Simulation summary

LDA predicts that monoclinic TiTaIr2 (Pm) has a volume per atom of 15 A^3/atom.
r²SCAN+rVV10+SOC predicts that tetragonal ZrTaN (P4/nmm) has a volume per atom of 14 A^3/atom.
PET-OMAD-S (machine-learned potential) gives monoclinic Ca3Sn2PbTe6 (C2/m) (ε_biax = +1% in the (001) plane) a volume per atom of 32 A^3/atom.
SOGGA predicts that tetragonal Au2InSi3 (P-4m2) has a volume per atom of 19 A^3/atom.
MN15 gives stannite Cu2ZnGeTe4 a volume per atom of 27 A^3/atom.
r²SCAN+SOC gives ZnIn2S2Se2 (P1) (at 4 GPa) a volume per atom of 24 A^3/atom.
PET-MAD-S 1.6 (machine-learned potential) gives orthorhombic Na5LiTePo2 (Imm2) a volume per atom of 32 A^3/atom.
PBEsol predicts that tetragonal Cs2CoCl4F2 (I4/mmm) (remark: doubtful) has a volume per atom of 26 A^3/atom.
mBEEF gives cubic Rb2HfBr6 (Fm-3m) a volume per atom of 36 A^3/atom.
PET-MAD-S 1.6 (machine-learned potential) predicts that tetragonal NbCu2Pt (P4/mmm) has a volume per atom of 14 A^3/atom.
r²SCAN+D3(BJ) gives MgLuPdAg (F-43m) a volume per atom of 19 A^3/atom.
TM predicts that rhombohedral CrMo3Ru2 (R-3m) (ε_biax = +2.4% in the (11-20) plane) has a volume per atom of 15 A^3/atom.
SevenNet-l3i5 (machine-learned potential) predicts that orthorhombic CaO3 (Aea2) (remark: doubtful: it relaxed to a cell whose proportions differ from the given one's by over 8%) has a volume per atom of 13 A^3/atom.
In the lab, TiZn3 (Pm-3m) shows a volume of 15.20 Å³/atom (diffraction). PET-OMAD-S (machine-learned potential) predicts that L12 TiZn3 (Pm-3m) has a volume per atom of 14 A^3/atom.
HISS gives cubic Sn3TaC (Pm-3m) a volume per atom of 19 A^3/atom.
optB88-vdW predicts that cubic Sn7C (P-43m) has a volume per atom of 31 A^3/atom.